With PET-OMat-S (machine-learned potential), we obtain for 3R-CaSi₂ (R-3m, No. 166) a volume of 22.6 Å³/atom. Experiment gives CaSi2 (P-3m1) a volume of 22.25 Å³/atom (diffraction).
Calculations on AuCuSn2 (P-3m1) (+1.2% uniaxial strain along [0001]) with DFT-PBEsol yield a lattice constant a of 4.214 Å, a lattice constant c of 5.300 Å, a density of 10.14 g/cm³, a mean distance to the nearest neighbour of 2.683 Å, a shortest distance from Cu to its first shell of neighbours of 2.650 Å and a longest distance from Cu to its first shell of neighbours of 2.717 Å. As measured, unstrained AuCuSn2 (P-3m1) has a = 4.26, c = 5.269 Å (single crystal, X-ray diffraction).
Calculations on hafnium tantalum niobium carbide (HfTa₂Nb₂C₅) (P-1, No. 2) (P-1 atomic arrangement) with DFT-PBEsol yield a density of states within about 0.4 eV of the Fermi level of 0.309 states/eV per atom and an energy relative to the Cm order of -1.007 meV/atom.
Calculations on HfTiC2 (R-3m) with DFT-r2SCAN yield a lattice constant a of 3.181 Å, a lattice constant c of 15.52 Å, a density of 9.171 g/cm³ and a mean distance to the nearest neighbour of 2.230 Å.
With DFT-PBE, we obtain for a 2D slab of indium sulfide (InS) (at the lattice parameters of InSe) an electron affinity of 5.10 eV.
With Stillinger-Weber (force field), we obtain for Cd3SeTe2 (P63mc) a volume of 31.8 Å³/atom.
Calculations on titanium carbide (Ti₈C₅) (R-3m, No. 166) (biaxially strained by -1.5% in the (0001) plane) with DFT-PBE yield a density of states within about 0.4 eV of the Fermi level of 0.508 states/eV per atom, an energy relative to the unstrained cell of 7.497 meV/atom and a mean in-plane stress, positive in tension of -6.474 GPa.
With DFT-PBE, we obtain for the Cu-Co-Ni compound Cu₂Co₃Ni₃ (P-4m2, No. 115) a density of states within about 0.2 eV of the Fermi level of 1.278 states/eV per atom, a spin polarisation near the Fermi level of -74.83 % and a largest spin moment on one atom of 1.752 μB.
Calculations on calcium cadmium fluoride (Ca₃CdF₈) (Cmmm, No. 65) (-1% uniaxial deformation along [001]) with DFT-PBE yield a volume of 13.9 Å³/atom.
Calculations on potassium silver sulfide (K₅AgS₃) (P-62m, No. 189) with MACE-MPA-0 (machine-learned potential) (remark: without LO-TO splitting) yield a highest zone-center phonon of 237 cm-1.
Calculations on Mg4ZrN4 (P-43m) (+1.5% biaxial strain in the (001) plane) with rVV10 yield a hole mass (harmonic mean over directions) of 1.247 m_e.
Calculations on Sn₃BrI₅ (P3m1, No. 156) with rVV10 yield an elastic constant C13 of 12.49 GPa, an elastic constant C33 of 24.20 GPa, an elastic constant C44 of 7.07 GPa and a Poisson's ratio (Hill average) of 0.316.
Calculations on Mo₂S₃Te (P3m1, No. 156) ((0001) biaxial strain, ε_∥ = -4.5%, ε_⊥ = 0) with GLLB-SC yield an electron effective mass of 0.49 m_e.
Calculations on tantalum niobium phosphide (TaNb₃P₄) (P1, No. 1) (P1 configuration, 50% heteroatomic pairs) with WC yield a calculated band gap of 0.00 eV.
Calculations on Sn2HfSiO8 (P2) (on the lattice of Sn2GeSiO8) with DFT-PBEsol yield a calculated band gap of 3.08 eV.
Calculations on Sn₃PbSeS₃ (Immm, No. 71) with DFT-PBEsol yield a formation energy of -0.48 eV/atom.